Calculated properties

DFT-LDA gives a freestanding sheet of SnBiSbSe₄ (space group R3m) (1-layer) a cleavage energy of 0.3 J/m².
rVV10 gives Sc₂Ge₂Se₅ (space group P3̄m1) a volume of 24 Å³ per atom.
DFT-LDA gives W₃MoS₂O₆ (space group Cm) (remark: doubtful: it includes the strain energy of another functional's geometry) an energy of formation of -2.0 eV per atom.
DFT (PBE) predicts that a sheet of GeBiInSe4 has a lattice constant a of 4.051 Å, a lattice constant b of 7.105 Å, a mean distance to the nearest neighbour of 2.740 Å, a height between the outermost atoms of 10.13 Å and a mean distance from In to its 6 nearest neighbours of 2.839 Å.
HSE06 hybrid DFT predicts that the Si₂GeN₄(010) surface (space group P2₁/m) (d_slab = 5.9 Å) has an ionization potential of 7.0 eV.
DFT (PBE) predicts that Ga₂Al₂SnO₈ (space group C2/m) has a bulk modulus of 148 GPa.
PET-OMat-S (machine-learned potential) predicts that a freestanding sheet of 1T'-molybdenum(IV) telluride (1-layer) (remark: doubtful: it includes the strain energy of another functional's geometry) has an energy of formation of -0.3 eV per atom.
DFT-LDA gives the (11-20) surface of InBSb2 (space group P3m1) (4.0 Å film) (remark: doubtful: it includes the strain energy of another functional's geometry) a surface energy of 0.4 J/m².
DFT-LDA predicts that a freestanding sheet of PbSnI₆ (space group R3) (2 monolayers) has an ionization potential of 6.3 eV.
r2SCAN+rVV10 predicts that a freestanding sheet of rhombohedral graphite (carbon) (space group R3̄m) (3 monolayers) (remark: doubtful) has a work function of 4.4 eV. Measurements on C (graphene, P63/mmc) find a work function of 4.39 eV (monolayer, threshold X-PEEM).
WC predicts that the wurtzite magnesium telluride(101̄0) surface (space group P6₃mc) (d_slab = 12.0 Å) (remark: doubtful: it includes the strain energy of another functional's geometry) has a surface energy of 0.3 J/m².
MS2 gives the BAlN₂(112̄0) surface (space group P3m1) (d_slab = 7.1 Å) (remark: doubtful: it includes the strain energy of another functional's geometry) a surface energy of 1.2 J/m².